We ran PBE on AlB2-type TiB2 (P6/mmm) and found that its average volume per atom is 9 Å³/atom. Experimentally, it has a volume of 8.55 Å³/atom (diffraction). When a Ge2 Ni1 Pd1(100) slab (Pmn2_1) (d_slab = 7.0 Å) is calculated with MACE-MPA-0 (machine-learned potential), the surface energy γ is 1.1 J/m^2. We ran LDA on the (11-20) surface of NbP (P-6m2) (4.9 Å film) (remark: doubtful: it includes the strain energy of another functional's geometry) and found that its surface energy γ is 2.6 J/m^2. When Ru substituting for Fe in ilmenite TiFeO3 (R-3) (1 in 8) is calculated with PBEsol, the substitutional energy is 1.4 eV. When η-AuSn4 (Ccce) is calculated with PBEsol, the formation energy from the elements is -0.1 eV/atom. When AuSn4 (phase not stated) is measured, the formation enthalpy is -9.25 kcal/mol (298.15 K). We ran PBE on a Nb1 W2(100) slab (I4/mmm) (d_slab = 4.8 Å) and found that its mean density of states in a window of roughly ±0.2 eV centred on EF is 1.591 states/eV per atom. We ran PET-MAD-S 1.6 (machine-learned potential) on a Se1 Te2 Zn3(11-20) slab (P3m1) (d_slab = 6.3 Å) and found that its surface energy γ is 0.4 J/m^2. When a Cd1 Hg2 Se3(11-20) slab (P3m1) (d_slab = 6.5 Å) is calculated with PET-MAD-S 1.6 (machine-learned potential), the surface energy γ is 0.3 J/m^2.